First-principles data

HSE06 hybrid DFT predicts that KTiO3 (#12) has an electron effective mass m* of 1.36 m0. DFT (PBEsol) gives Mg2LiY (#123) (4/4 superlattice) a DOS within ~0.4 eV of EF of 0.741 states/eV per atom. DFT (PBEsol) predicts that CaHfSb2 (#166) has an atomic volume of 26.9 Å3/atom. DFT (PBEsol) predicts that ZrSi2 (#63) has an atomic volume of 16.3 Å3/atom. In the lab, it shows a volume of 16.79 Å³/atom (diffraction). GLLB-SC gives Ba2HFI2 (#115) (1/1 superlattice) an electron effective mass m* of 0.49 m0. TPSS gives Ti4MnCr (Cmmm) (1 + 1 superlattice) an atomic volume of 14.5 Å3/atom. HSE06 hybrid DFT predicts that Y2NiRh (#59) (2/2 superlattice) has a heat of formation of -0.65 eV/atom. r2SCAN meta-GGA predicts that WB2 (#166) has an a of 2.928 Å, a cell parameter along the c axis of 11.56 Å, a crystallographic density Dx of 11.92 g cm⁻³, a mean distance to the closest neighbouring atom of 1.955 Å and an average distance from B to its 3 nearest neighbors of 1.809 Å. Experimentally, WB2 (phase not stated) has a density of 13 g/cm³. r2SCAN meta-GGA predicts that RbCsKCu3P2 (#160) (1/1 superlattice) has a heat of formation of -0.38 eV/atom. DFT (PBEsol) gives HfTiPd2Ni2Al2 (#115) (1/1 superlattice) an atomic volume of 14.3 Å3/atom. DFT (PBEsol) predicts that Rb4CuAgP2 (C2/m) (1 + 1 superlattice) has an atomic volume of 29.1 Å3/atom. DFT-LDA predicts that rutile RuO2 has a DOS within ~0.4 eV of EF of 0.718 states/eV per atom. DFT (PBEsol) gives InVO4 (#88) (remark: doubtful: two programs disagree under PBEsol) a R at 589 nm of 22.23 %, an absorption index k at 589 nm of 0.044 and an absorption index k at 193 nm of 1.823. r2SCAN meta-GGA predicts that MoMnCoGa (#216) (remark: doubtful) has a heat of formation of 0.03 eV/atom. DFT (PBEsol) gives Co2Ni (#62) a DOS within ~0.4 eV of EF of 1.100 states/eV per atom, a spin polarization P close to the Fermi level of -62.29 % and a maximum local spin moment of 1.632 Bohr magnetons. r2SCAN meta-GGA predicts that Ir3NiAu (#10) (1/1 superlattice) has a calculated energy gap of 0.00 eV. r2SCAN meta-GGA gives Cs2CaMgSb2 (#115) an atomic volume of 40.2 Å3/atom. r2SCAN+D4 gives SrInBi2 (#123) an atomic volume of 30.9 Å3/atom. r2SCAN meta-GGA predicts that Zn2Si (#225) has a compression modulus of 83 GPa. LAK gives Pb2HfZrO6 (#38) (2/2 superlattice) a calculated energy gap of 3.32 eV. HSE06 hybrid DFT predicts that PbSeS (#18) (2/2 superlattice) has an absorption edge at α = 10 μm⁻¹ of 1.915 eV, a R at 589 nm of 28.00 %, an optical constant n at 589 nm of 3.130, an absorption index k at 589 nm of 0.576, an optical constant n at 193 nm of 1.674 and an absorption index k at 193 nm of 1.881. PET-OMat-S+D3(BJ) (machine-learned potential) gives Cs6TeSe5 (#157) a compression modulus of 13 GPa. DFT-LDA predicts that ZnCdSb2P2 (#6) (2/2 superlattice) has a DOS within ~0.4 eV of EF of 0.329 states/eV per atom. DFT (PBEsol) predicts that cubic antiperovskite Sr3SiO (Pm-3m) has a compression modulus of 52 GPa. vdW-DF3-opt2 gives HfPdSi (#62) (remark: doubtful: it includes the strain energy of another functional's geometry) a heat of formation of -0.95 eV/atom. r2SCAN meta-GGA gives MoNi3 (P63/mmc) an a of 5.031 Å, a cell parameter along the c axis of 4.236 Å, a crystallographic density Dx of 9.732 g cm⁻³, a mean distance to the closest neighbouring atom of 2.513 Å and an average distance from Mo to its 12 nearest neighbors of 2.542 Å. MACE-MPA-0 (machine-learned potential) predicts that Co3Ni3Cu2 (#31) (2/2 superlattice) has a heat of formation of 0.07 eV/atom. r2SCAN meta-GGA gives InAlNSb (#115) an atomic volume of 20.1 Å3/atom. HSE06 hybrid DFT gives MgHgS2 (I-42d) an a of 5.771 Å, a cell parameter along the c axis of 11.64 Å, a crystallographic density Dx of 4.951 g cm⁻³, a mean distance to the closest neighbouring atom of 2.478 Å and an average distance from Hg to its 4 nearest neighbors of 2.567 Å. mBEEF gives Ti3Ag3Pt2 (#166) (2/2 superlattice) (remark: doubtful) a DOS within ~0.4 eV of EF of 0.909 states/eV per atom. r2SCAN+D3(BJ) gives TiPt2Se3S3 (#146) (1/1 superlattice) a reciprocal of the direction-averaged inverse hole effective mass of 1.299 m0. DFT (PBEsol) predicts that Mo3Rh (Pm-3n) has a compression modulus of 285 GPa.